DFT results

cubic ScRhCuZn intermetallic in F-43m, No. 216 was studied in HSE (remark: without LO-TO splitting), where its highest Γ-point phonon frequency equals 245 cm⁻¹.

Within GGA-PBEsol, Cd3SbBr2Cl in Pm (remark: without LO-TO splitting) is found to have a highest Γ-point phonon frequency of 238 cm⁻¹.

trigonal AsSeCl in P3m1, No. 156 (+3% biaxial (0001) strain at constant perpendicular cell length) was studied in vdW-DF-C09 (remark: without LO-TO splitting), where its highest Γ-point phonon frequency equals 266 cm⁻¹.

hexagonal LaPtZn intermetallic in P63/mmc, No. 194 was studied in HSE12 (remark: without LO-TO splitting), where its highest Γ-point phonon frequency equals 188 cm⁻¹.

YV2Ga2 in I4/mmm was studied in HSE (remark: without LO-TO splitting), where its highest Γ-point phonon frequency equals 272 cm⁻¹.

Within GGA-PBEsol, monoclinic Y3Zn2CdIn6 intermetallic in C2/m, No. 12 (uniaxial strain ε = +2% along [010]) (remark: without LO-TO splitting) is found to have a highest Γ-point phonon frequency of 189 cm⁻¹.

RuAl2 in Fddd (-3% biaxial strain in the (001) plane) was studied in GGA-PBEsol (remark: without LO-TO splitting), where its highest Γ-point phonon frequency equals 484 cm⁻¹.

monoclinic Rb2AuAgS2 (rubidium gold silver sulfide) in C2/m, No. 12 was studied in GGA-PBEsol (remark: without LO-TO splitting), where its highest Γ-point phonon frequency equals 353 cm⁻¹.

Within rigid-ion Morse (force field), tetragonal TiGeO4 in I-4m2, No. 119 ((110) biaxial strain, ε = -2.4%) (remark: without LO-TO splitting) is found to have a highest Γ-point phonon frequency of 858 cm⁻¹.

TaRe3S4Se4 in P3m1 was studied in rVV10 (remark: without LO-TO splitting), where its highest Γ-point phonon frequency equals 379 cm⁻¹.

Within GGA-PBEsol, tetragonal TaAgAl intermetallic in I4mm, No. 107 (remark: without LO-TO splitting) is found to have a highest Γ-point phonon frequency of 300 cm⁻¹.

Within GGA-PBEsol, ZnWO4 in P2/c (+2.4% uniaxial strain along [001]) (remark: without LO-TO splitting) is found to have a highest Γ-point phonon frequency of 878 cm⁻¹. In experiments on unstrained ZnWO4 (wolframite, monoclinic, P2/c), the highest zone-centre phonon is 908 cm⁻¹ (powder, 300 K, Raman scattering).

Within vdW-DF, rhombohedral BiCa2SbO6 in R-3, No. 148 (remark: without LO-TO splitting) is found to have a highest Γ-point phonon frequency of 574 cm⁻¹.

trigonal Zn2SrBaO2S2 in P3m1, No. 156 was studied in r²SCAN+D3(BJ) (remark: without LO-TO splitting), where its highest Γ-point phonon frequency equals 618 cm⁻¹.

tetragonal TiMo2Sb (titanium molybdenum antimonide) in P42/mmc, No. 131 was studied in GGA-PBEsol (remark: without LO-TO splitting), where its highest Γ-point phonon frequency equals 339 cm⁻¹.

monoclinic ZrSnTe4 (zirconium tin telluride) in P2/m, No. 10 was studied in rVV10 (remark: without LO-TO splitting), where its highest Γ-point phonon frequency equals 184 cm⁻¹.